DFT results

| Crystal | Symmetry | System | Functional | Remark | Result | experiment |
|---|---|---|---|---|---|---|
| Ba2TeS | P4/mmm | - | DFT (PBEsol) | - | cell volume per atom 37.2 A^3/atom | - |
| Cd3Zn3TeS2Se3 | P31m | neutral Te-on-Se antisite, 36-atom cell | r2SCAN+D3(BJ) | - | calculated largest gap near E_F 1.412 eV; calculated electronic gap between occupied and empty levels 1.412 eV | - |
| GeSb2Te4 | R3m | sheet, 2 layers | DFT-LDA | - | energy of cleavage 0.35 J/m^2 | - |
| HgPbS2 | R3m | (11-20) surface, t_film = 6.1 Å | r2SCAN meta-GGA | - | E_vac − E_CBM 3.90 eV | - |
| Ta2Se3Te | P3m1 | - | PBE+D3(BJ) | - | a-axis length 3.486 Å; cell parameter along the c axis 25.05 Å | - |
| WGeSi | Ibam | - | DFT-LDA | - | DOS within ~0.4 eV of E_F 0.199 states/eV per atom | - |
| AlCoRu | I4mm | (100) surface, t_film = 7.1 Å | DFT (PBE) | - | vacuum work function 4.22 eV | - |
| GeSi4C4Sn | P3m1 | neutral V_Si defect (site 3 of 4), 30-atom host supercell | GFN1-xTB (tight binding) | - | DOS within ~0.4 eV of E_F 0.275 states/eV per atom | - |
| cubic AlAs | - | - | PBEsol+D3(BJ) | - | cell volume per atom 22.7 A^3/atom | volume 22.67 Å³/atom (diffraction) |
| Sn2SiGe3 | P3m1 | (11-20) surface, 8.4 Å film, hydrogen-capped | PBE+D3 | doubtful: it includes the strain energy of another functional's geometry | excess energy per unit surface area vs. the bulk and free H2 molecules 0.373 J/m^2 | - |
| zinc-blende GaSb | - | - | CHGNet 0.3.0 (machine-learned potential) | - | aggregate compressional wave velocity V_P 2.855 km s⁻¹; transverse acoustic velocity v_T in polycrystalline form 1.003 km s⁻¹; Debye temperature from elastic constants 109.2 K | longitudinal speed of sound 4.26 km/s (298 K), transverse speed of sound 2.52 km/s, Debye temperature 266 K |
| Cd2SeTe | R3m | neutral Te-on-Se antisite, 28-atom cell | r2SCAN meta-GGA | - | calculated largest gap near E_F 0.756 eV; calculated electronic gap between occupied and empty levels 0.756 eV | - |